First-principles data

Measurements on Be2B (Fm-3m) find a formation enthalpy of -16.7 kcal/mol (298 K). Within AM05, antifluorite diberyllium boride is found to have a ΔHf of 0.1 eV per atom. Experimentally, CeB6 (Pm-3m) has a bulk modulus of 166 GPa (CaB6 type). CeB6 in Pm-3m was studied in vdW-DF2, where its compression modulus equals 159 GPa. Experiment gives SeCl4 (C2/c) a volume of 27.18 Å³/atom (diffraction). Within SCAN, monoclinic selenium(IV) chloride (SeCl4) in C2/c, No. 15 is found to have an atomic volume of 28 Å3/atom. Within GGA-PBE, tetragonal Pd2LaAs2 in I4/mmm, No. 139 is found to have a length of lattice vector a of 4.351 angstrom and a c-axis lattice parameter of 10.518 angstrom. Measurements on BeO (P63mc) find a bulk modulus of 249 GPa (wurtzite (B4), 300 K, ultrasonic). alpha-beryllium monoxide was studied in vdW-DF2, where its compression modulus equals 204 GPa. When CuS (P63/mmc) is measured, the formation enthalpy is -53.1 kJ/mol (298 K). hexagonal cupric sulfide was studied in r²SCAN+D3, where its ΔHf equals -0.3 eV per atom. spinel cadmium selenochromite was studied in PBE+U, where its site-resolved spin magnetic moment of Cr equals 3.16 Bohr magnetons. Within SCAN, TiMn2 in P63/mmc (remark: in its own antiferromagnetic order) is found to have a total magnetic moment per atom of 0.0 μ_B/atom. orthorhombic antimony selenide iodide (SbSeI) in Pnma, No. 62 was studied in PBE0, where its calculated Eg^dir equals 2.75 eV. Experiment gives K2AgIn3Se6 (C2/c) a volume of 29.69 Å³/atom (293 K, diffraction). K2AgIn3Se6 in C2/c was studied in GGA-PBEsol, where its atomic volume equals 30 Å3/atom. Within optB88-vdW, monticellite (CaMgSiO4) in Pnma is found to have an elastic modulus C33 of 223 GPa, an elastic modulus C44 of 61.0 GPa and an elastic modulus C66 of 50.0 GPa. In experiments on CrSi (P213), a = 4.629 Å (cubic B20, X-ray diffraction). Within RPBE, FeSi-type chromium monosilicide is found to have a length of lattice vector a of 4.627 angstrom. As measured, YAl3(BO3)4 (R32) has a C33 of 270.9 GPa (295 K, ultrasonic pulse-echo) and a C44 of 74.9 GPa (295 K, ultrasonic pulse-echo). Within DFT-LDA, huntite-type yttrium aluminium borate is found to have an elastic modulus C33 of 273 GPa, an elastic modulus C44 of 73.5 GPa and an elastic modulus C66 of 98.3 GPa. B2 zirconium cobalt in Pm-3m, No. 221 was studied in HSE06+D3, where its total magnetic moment per atom equals 0.5 μ_B/atom. When CaSe (Fm-3m) is measured, the zone-centre LO phonon is 220 cm⁻¹. rock-salt CaSe in Fm-3m was studied in HSEsol, where its highest zone-center phonon frequency with LO-TO splitting equals 269 cm-1 and its wavenumber of the LO mode at the zone centre equals 269 cm-1. zinc-blende beryllium monosulfide in F-43m, No. 216 was studied in vdW-DF3-opt2, where its calculated Eg^dir equals 5.60 eV. As measured, YbAl2 (Fd-3m) has a = 7.884 Å (powder XRD). Within r²SCAN-L, cubic ytterbium dialuminide (YbAl2) in Fd-3m, No. 227 is found to have a length of lattice vector a of 7.792 angstrom. In the lab, ScN (Fm-3m) shows a = 4.5 Å (rock salt). Within r²SCAN+D3, rock-salt scandium(III) nitride in Fm-3m, No. 225 is found to have a length of lattice vector a of 4.480 angstrom. When Tl3PS4 (Pnma) is measured, the volume is 26.53 Å³/atom (diffraction). Within vdW-DF2, orthorhombic thallium tetrathiophosphate (Tl3PS4) in Pnma, No. 62 is found to have an atomic volume of 31 Å3/atom. In experiments on Sm2O3 (C2/m), the volume is 14.97 Å³/atom (diffraction). Within GGA-PBE, monoclinic samarium(III) oxide (Sm2O3) in C2/m, No. 12 is found to have an atomic volume of 15 Å3/atom. As measured, MnRu2Ge (Fm-3m) has a = 5.985 Å (powder). Within BLYP, Heusler MnRu2Ge is found to have a length of lattice vector a of 6.098 angstrom. Measurements on AgAlSe2 (I-42d) find a = 5.968 Å. Within GGA-PBE, chalcopyrite AgAlSe2 in I-42d is found to have a length of lattice vector a of 6.027 angstrom and a c-axis lattice parameter of 11.124 angstrom. Experimentally, LaTe (Fm-3m) has a formation enthalpy of -279.2 kJ/mol (298 K, Knudsen effusion mass spectrometry). rock-salt LaTe in Fm-3m was studied in rev-vdW-DF2, where its ΔHf equals -1.6 eV per atom. As measured, Rh3Hf (Pm-3m) has a Debye temperature of 400 K (Cu3Au type, calorimetric, annealed 3 h at 1700 °C, low-temperature specific heat). Within vdW-DF-cx, cubic Rh3Hf in Pm-3m, No. 221 is found to have a longitudinal wave velocity vl of 5.53 km/s, a transverse sound velocity of 3.06 km/s and a T_Debye of 410 K. Experiment gives AlTa4C3 (P63/mmc) a = 3.108, c = 24.057 Å (polycrystal, XRD). hexagonal AlTa4C3 in P63/mmc, No. 194 was studied in r²SCAN-L, where its length of lattice vector a equals 3.095 angstrom and its c-axis lattice parameter equals 24.684 angstrom. Within B3LYP, santarosaite (copper(II) metaborate) is found to have a total magnetic moment per atom of 0.1 μ_B/atom. As measured, WO3 (P21/c) has a band gap of 2.8 eV (monoclinic). monoclinic tungstic oxide in P21/c, No. 14 (single point on the r2SCAN geometry) was studied in G0W0 from r²SCAN, where its calculated VBM–CBM gap equals 3.2 eV. Measurements on SrCl2 (Fm-3m) find a zone-centre TO phonon of 141 cm⁻¹ (fluorite, single crystal, infrared). Within GGA-PBEsol, fluorite-type SrCl2 in Fm-3m is found to have a TO phonon frequency at Γ of 141 cm-1. When MnPtSn (F-43m) is measured, the saturation moment per atom is 1.17 μB (C1b). half-Heusler MnPtSn in F-43m was studied in SCAN, where its total magnetic moment per atom equals 1.4 μ_B/atom. When Mo10K3O30 (C2/m) is measured, the volume is 14.08 Å³/atom (diffraction). monoclinic Mo10K3O30 in C2/m, No. 12 was studied in DFT-LDA, where its atomic volume equals 13 Å3/atom. Within vdW-DF-cx, tetragonal Rh2GdSi2 in I4/mmm, No. 139 is found to have an atomic volume of 16 Å3/atom. Within r²SCANh, orthorhombic ZrGeTe4 in Cmc21, No. 36 (using the r2SCAN-rVV10 relaxed structure) is found to have a calculated Eg^dir of 0.97 eV.